DFT results

Task: estimate the r²SCAN result for ZrTi₂TaVN₅ [No. 44] (ε = -4.5% along [001], all other strain components zero).
Answer: magnetic moment 0.17 μ_B/atom

Q: What does LDA give for MgNiCr4O8 [F-43m] (+3.6% biaxial strain in the (111) plane, other dimensions held)?
A: The magnetic moment is 0.91 μ_B/atom.

Q: What does r²SCAN give for CrMnPBi [P3m1]?
A: The magnetic moment is 1.42 μ_B/atom.

Task: estimate the GGA-PBEsol result for layered perovskite K₂NiF₄ ([100], [001] shear strain component = +2.25%).
Answer: magnetic moment 0.00 μ_B/atom

Q: What does GGA-PBE give for NbMn₂Al [No. 225] (lattice fixed to that of VMn₂Al)?
A: The magnetic moment is 0.49 μ_B/atom.

Q: What does r²SCAN give for V₃CrO₈ [No. 71]?
A: The magnetic moment is 0.42 μ_B/atom.

Q: What does LDA give for Pb₂RuTaO₆ [No. 123]?
A: The magnetic moment is 0.08 μ_B/atom.

Task: estimate the GGA-PBE result for VO2(B) [C2/m].
Answer: magnetic moment 0.33 μ_B/atom

Task: estimate the PBE+U result for MnI2O7 [Cmcm].
Answer: magnetic moment 0.30 μ_B/atom

Q: What does GGA-PBE give for Co₂B [No. 140] ((001) biaxial strain, ε = -1.5%)?
A: The magnetic moment is 0.67 μ_B/atom.
Measurements on unstrained Co2B (I4/mcm) find a saturation moment per atom of 0.507 μB (printed per 3d atom).

Q: What does GGA-PBEsol give for FeAu₂Cu [No. 12] (external pressure of 3 GPa)?
A: The magnetic moment is 0.74 μ_B/atom.

Q: What does GGA-PBE give for Mg₇CuO₈ [No. 10]?
A: The magnetic moment is 0.06 μ_B/atom.

Q: What does GGA-PBE give for Fe₃RhN [No. 221] (+1.6% biaxial strain in (111), no Poisson relaxation)?
A: The magnetic moment is 1.54 μ_B/atom.
In the lab, unstrained Fe3RhN (Pm-3m) shows a net moment of 1.66 μB/atom (from the saturation magnetisation).

Task: estimate the GGA-PBE result for MnRhGe [No. 46].
Answer: magnetic moment 1.28 μ_B/atom

Q: What does r²SCAN give for YAgMnO₄ [No. 57]?
A: The magnetic moment is 0.43 μ_B/atom.

Q: What does GGA-PBE give for CaAgCoAs₂ [No. 119] ((001) biaxial strain, ε = -1.5%)?
A: The magnetic moment is 0.00 μ_B/atom.